Ag₂Cu₂CrTe₄ [C2/m]
functional: hybrid DFT (HSE06)
theoretical band gap Eg: 0.00 eV

Ni₅Cu [P6̄m2], (0001)-plane biaxial strain: -0.75%
functional: DFT (PBEsol)
theoretical band gap Eg: 0.00 eV

ordered SnSe₀.₅Te₀.₅, 2D slab, strained +1% along both in-plane axes
functional: DFT-LDA
theoretical band gap Eg: 0.92 eV

Mn₃Pt₂Fe₃ [R3̄m], under an applied pressure of 3 GPa
functional: hybrid DFT (HSE06)
remark: not the ground state
theoretical band gap Eg: 0.00 eV

Al₂SbBi [R3̄m]
functional: hybrid DFT (HSE06)
theoretical band gap Eg: 0.00 eV

Hf₂ZrTaW₄Si₄ [Amm2]
functional: optB86b-vdW
theoretical band gap Eg: 0.00 eV

CuAuLi₈ [I4₁/a], (001)-plane biaxial strain: +0.5%
functional: optPBE-vdW
theoretical band gap Eg: 0.00 eV

InGa₂BN₄ [R3m]
functional: revM06
theoretical band gap Eg: 3.99 eV

NaHTe [P4/nmm]
functional: r2SCAN+D3(BJ)
theoretical band gap Eg: 2.28 eV

ordered MnClBr₀.₅I₀.₅ [R3m], ε_[0001] = +1%, uniaxial
functional: hybrid DFT (HSE06)
theoretical band gap Eg: 2.90 eV

Ta₃CoNi₂Si₃ [P3m1]
functional: hybrid DFT (HSE06)
theoretical band gap Eg: 0.00 eV

PdNiPtSi₂ [Pmc2₁], (100)-plane biaxial strain: +1.2%
functional: HSE12s+SOC
theoretical band gap Eg: 0.00 eV

GaAl₂Sb₃ [P3m1]
functional: hybrid DFT (HSE06)
theoretical band gap Eg: 1.32 eV

ZnSiO3 [R32], -1.5% biaxial strain in the (0001) plane
functional: HSE06@PBE
theoretical band gap Eg: 5.51 eV

AuCd-type NbPt, shear strain of +4.5% between the [001] and [100] directions
functional: DFT (PBEsol)
theoretical band gap Eg: 0.00 eV
experiment: unstrained NbPt (phase not stated): band gap = 0 eV (a metal, no gap)

Ru₅CoNi [R3m]
functional: PBEsol+DMFT
theoretical band gap Eg: 0.00 eV

Ca2PdAu3In2 [P3m1]
functional: LAK
theoretical band gap Eg: 0.00 eV

TaTi₃Si₂ [Fmm2]
functional: hybrid DFT (HSE06)
theoretical band gap Eg: 0.00 eV

Rb2AgTlF6 [C2/m]
functional: hybrid DFT (HSE06)
theoretical band gap Eg: 2.69 eV

monoclinic BiMnO₃ [C2/c], NM calculation
functional: TASK
theoretical band gap Eg: 0.00 eV
experiment: BiMnO3 (monoclinic distorted perovskite, C2/c): band gap = 0.9 eV (powder, soft X-ray emission and absorption)

Li₂PbGeS₃Se [Cmm2], ordered Cm structure with 44% unlike-atom pairs
functional: DFT (r2SCAN)
theoretical band gap Eg: 2.20 eV

Zr₂VS₄Se₂ [P3m1], under an applied pressure of 2 GPa
functional: HSE06+D3(BJ)
theoretical band gap Eg: 0.00 eV

Ni₃SbI₃ [Pm]
functional: hybrid DFT (HSE06)
theoretical band gap Eg: 0.00 eV

La₇YO₁₂ [Pm], under an applied pressure of 3 GPa
functional: DFT-LDA
theoretical band gap Eg: 2.19 eV

Mg₅RhAg [P4/mmm]
functional: HSE12s
theoretical band gap Eg: 0.00 eV

YAg2Ga2 [I4/mmm], on the lattice of YAg2Al2
functional: DFT (r2SCAN)
theoretical band gap Eg: 0.00 eV

FeMnPt₄Ni₄ [P4mm]
functional: rMS-RPBEl
remark: not the ground state
theoretical band gap Eg: 0.00 eV

AuCuS [Cmcm], keeping the AgCuS lattice
functional: DFT (PBEsol)
theoretical band gap Eg: 0.00 eV

C₁₀H₁₂N₂O₈S₂ [P1̄]
functional: r2SCANh
theoretical band gap Eg: 4.77 eV

Pd₆AuCu [P4/mmm], ε_[001] = -2.4%, uniaxial
functional: hybrid DFT (HSE06)
theoretical band gap Eg: 0.00 eV

Cu4AlInS6 [Cm], -1% uniaxial strain along [001]
functional: HLE17
theoretical band gap Eg: 0.00 eV

Ni2Si [Pnma], +1% uniaxial strain along [010]
functional: hybrid DFT (HSE06)
theoretical band gap Eg: 0.00 eV
experiment: unstrained Ni2Si (Pnma): band gap = 0 eV (metallic, no gap)